DFT results

[DFT (r2SCAN)] BeBr2I4K2Sr in No. 36: calculated energy gap = 4.68 eV
[hybrid DFT (HSE06)] Al2Ga2O7Pb in No. 15: calculated energy gap = 4.78 eV
[hybrid DFT (HSE06)] ordered Ga1.5Al0.5O3 in No. 2: calculated energy gap = 4.59 eV [experiment: Ga1.5Al0.5O3 (alloy, monoclinic beta, C2/m): band gap = 5.15 eV (film, XPS energy loss onset)]
[hybrid DFT (HSE06)] CdTe in No. 205: calculated energy gap = 0.87 eV [experiment: CdTe (zinc blende, F-43m): band gap = 1.5 eV]
[hybrid DFT (HSE06)] Ca3Sb2 in No. 164: calculated energy gap = 1.45 eV
[hybrid DFT (HSE06)] La3BiThO4Te in P4/nmm: calculated energy gap = 0.88 eV
[DFT (PBEsol)] LiS2V in No. 160: calculated energy gap = 0.59 eV
[hybrid DFT (HSE06)] InSe in Pnnm: calculated energy gap = 1.17 eV [experiment: InSe (rhombohedral, R3m): band gap = 1.32 eV (indirect)]
[DFT (r2SCAN)] Ag2BaSn2 in No. 139: calculated energy gap = 0.00 eV
[HSEsol] B3 AlSb: calculated energy gap = 1.68 eV [experiment: band gap = 1.58 eV (sphalerite, 300 K, indirect)]
[hybrid DFT (HSE06)] ordered Ga0.2Al0.8As in No. 160: calculated energy gap = 2.15 eV
[DFT (r2SCAN)] LaNi4Pd8 in No. 139: calculated energy gap = 0.00 eV
[DFT (r2SCAN)] AsLaMnO6 in No. 149: calculated energy gap = 2.84 eV
[DD-RSH-CAM with spin-orbit coupling] LaS3Tl3 in No. 11: calculated energy gap = 1.99 eV
[DFT (r2SCAN)] Zn11Tl in I41/amd: calculated energy gap = 0.00 eV
[hybrid DFT (HSE06)] HfNa2O3 in No. 12: calculated energy gap = 6.36 eV
[DD-RSH-CAM with spin-orbit coupling] double perovskite Ba2MgO6W in No. 225: calculated energy gap = 5.51 eV
[hybrid DFT (HSE06)] GdO6Ti2Tl in No. 26: calculated energy gap = 2.17 eV
[optB86b-vdW] Rh3Se4 in No. 12: calculated energy gap = 0.00 eV
[hybrid DFT (HSE06)] As2PtSr2 in No. 36: calculated energy gap = 1.12 eV
[DFT (r2SCAN)] zircon-type LuO4V: calculated energy gap = 3.32 eV [experiment: band gap = 3.76 eV (optical absorption)]
[hybrid DFT (HSE06)] Ba11O24RaTe4 in No. 88: calculated energy gap = 5.10 eV
[r2SCAN+rVV10] Al3CdN5Si in No. 4: calculated energy gap = 3.17 eV
[DFT (r2SCAN)] K2Na4AlO3 in P-1: calculated energy gap = 0.00 eV
[r2SCAN+rVV10] KLiNb2Se4 in P-3m1: calculated energy gap = 0.80 eV
[DD-RSH-CAM] AlNO12Si3Ti3 in No. 146: calculated energy gap = 5.83 eV
[hybrid DFT (HSE06)] rock-salt CaTe in Fm-3m: calculated energy gap = 2.33 eV [experiment: optical gap = 4.1 eV]
[hybrid DFT (HSE06)] Th3Ni3Sb4 in I-43d: calculated energy gap = 1.02 eV
[hybrid DFT (HSE06)] F3KOTe in No. 4: calculated energy gap = 5.93 eV
[r2SCAN+rVV10] HgIn2Te4 in No. 121: calculated energy gap = 0.86 eV [experiment: band gap = 0.9 eV (defect stannite, single crystal, 300 K, direct, E perpendicular to c, electroreflectance)]
[r2SCAN+U] Mn9O28Sm7 in No. 6 (remark: 4f levels left out): calculated energy gap = 1.29 eV
[DFT (r2SCAN)] Be2La2O5 in No. 15: calculated energy gap = 4.44 eV